First-principles data

When orthorhombic WRh (space group No. 51) is calculated with r2SCAN, the average volume per atom is 14.6 A^3/atom.

We ran r2SCAN on tetragonal NaNbO3 (space group No. 127) and found that its average volume per atom is 11.9 A^3/atom. Experiment gives NaNbO3 (Pbcm) a volume of 11.88 Å³/atom (diffraction).